First-principles data

We ran DFT-r2SCAN on skutterudite RhSb3 and found that its shear modulus is 59.8 GPa, its elastic modulus (E) is 149 GPa, its ν is 0.25, its density ρ is 7.71 g/cm3, its bulk modulus −V(∂P/∂V) is 97.5 GPa and its A^U is 0.12. Experimentally, RhSb3 (Im-3) has a density of 7.9 g/cm³ (skutterudite, 298 K, X-ray density) and a bulk modulus of 95 GPa (skutterudite, powder, 298 K, Birch fit below 10 GPa, B0' fixed at 6, high-pressure XRD).

When Nb3N2 (R-3c) is calculated with DFT-r2SCAN, the shear modulus is 130 GPa, the elastic modulus (E) is 338 GPa, the ν is 0.30, the density ρ is 8.20 g/cm3, the bulk modulus −V(∂P/∂V) is 287 GPa and the A^U is 0.17.

When C8H5CuN2O2 (P21/c) is calculated with r2SCAN+rVV10, the shear modulus is 8.8 GPa, the elastic modulus (E) is 23.0 GPa, the ν is 0.32, the density ρ is 2.23 g/cm3, the bulk modulus −V(∂P/∂V) is 18.9 GPa and the A^U is 2.4.

We ran DFT-r2SCAN on O7 Y2 Zr2 (C2/m) and found that its shear modulus is 23.2 GPa, its elastic modulus (E) is 64.8 GPa, its ν is 0.40, its density ρ is 4.37 g/cm3, its bulk modulus −V(∂P/∂V) is 89.5 GPa and its A^U is 22.

When Al8 Hf3 Nb1 (R3m) is calculated with DFT-r2SCAN, the shear modulus is 102 GPa, the elastic modulus (E) is 244 GPa, the ν is 0.19, the density ρ is 6.97 g/cm3, the bulk modulus −V(∂P/∂V) is 133 GPa and the A^U is 0.03.

We ran DFT-r2SCAN on Ir1 Ni1 (C2/m) and found that its shear modulus is 112 GPa, its elastic modulus (E) is 295 GPa, its ν is 0.32, its density ρ is 16.6 g/cm3, its bulk modulus −V(∂P/∂V) is 270 GPa and its A^U is 0.58.

We ran DFT-r2SCAN on Cu2 Ge1 Hg1 S3 Te1 (Cm) and found that its shear modulus is 26.1 GPa, its elastic modulus (E) is 69.3 GPa, its ν is 0.33, its density ρ is 5.91 g/cm3, its bulk modulus −V(∂P/∂V) is 67.1 GPa and its A^U is 0.90.

We ran DFT-r2SCAN on Ca1 Ge4 Mn4 Y1 (P4/mmm) and found that its shear modulus is 49.8 GPa, its elastic modulus (E) is 122 GPa, its ν is 0.23, its density ρ is 5.74 g/cm3, its bulk modulus −V(∂P/∂V) is 74.5 GPa and its A^U is 0.04.

When In2SbP (I-42d) is calculated with r2SCAN+rVV10, the shear modulus is 27.6 GPa, the elastic modulus (E) is 71.2 GPa, the ν is 0.29, the density ρ is 5.35 g/cm3, the bulk modulus −V(∂P/∂V) is 56.9 GPa and the A^U is 0.64.

When CaMn4Si5O15 (P-1) is calculated with r2SCAN+U, the shear modulus is 50.0 GPa, the elastic modulus (E) is 130 GPa, the ν is 0.30, the density ρ is 3.60 g/cm3, the bulk modulus −V(∂P/∂V) is 107 GPa and the A^U is 0.37. When it is measured, the density is 3.6 g/cm³ (rhodonite, natural mineral).

We ran r2SCAN+rVV10 on Sr3Ag2Bi4 (C2/m) and found that its shear modulus is 11.3 GPa, its elastic modulus (E) is 31.1 GPa, its ν is 0.38, its density ρ is 7.80 g/cm3, its bulk modulus −V(∂P/∂V) is 41.0 GPa and its A^U is 10.

We ran r2SCAN+rVV10 on Cr1 La1 Sb3 (Pbcm) and found that its shear modulus is 35.5 GPa, its elastic modulus (E) is 90.4 GPa, its ν is 0.27, its density ρ is 7.13 g/cm3, its bulk modulus −V(∂P/∂V) is 66.7 GPa and its A^U is 0.23. Experiment gives it a bulk modulus of 79.8 GPa (orthorhombic Pbcm, 300 K, synchrotron powder XRD in diamond anvil cell).

When Ge1 Pt1 Si1 Y1 (Cmcm) is calculated with DFT-r2SCAN, the shear modulus is 44.8 GPa, the elastic modulus (E) is 120 GPa, the ν is 0.34, the density ρ is 8.50 g/cm3, the bulk modulus −V(∂P/∂V) is 121 GPa and the A^U is 0.23.

When Bi2 Ga1 K2 Li1 (Ibam) is calculated with r2SCAN+rVV10, the shear modulus is 12.4 GPa, the elastic modulus (E) is 31.2 GPa, the ν is 0.26, the density ρ is 5.07 g/cm3, the bulk modulus −V(∂P/∂V) is 21.2 GPa and the A^U is 0.42.

When F19 Li3 Zr4 (P-1) is calculated with DFT-r2SCAN, the shear modulus is 25.8 GPa, the elastic modulus (E) is 63.0 GPa, the ν is 0.22, the density ρ is 3.61 g/cm3, the bulk modulus −V(∂P/∂V) is 36.1 GPa and the A^U is 1.2.

We ran DFT-r2SCAN on LaMnRuP2 (I-4m2) and found that its shear modulus is 52.2 GPa, its elastic modulus (E) is 136 GPa, its ν is 0.30, its density ρ is 6.70 g/cm3, its bulk modulus −V(∂P/∂V) is 110 GPa and its A^U is 0.54.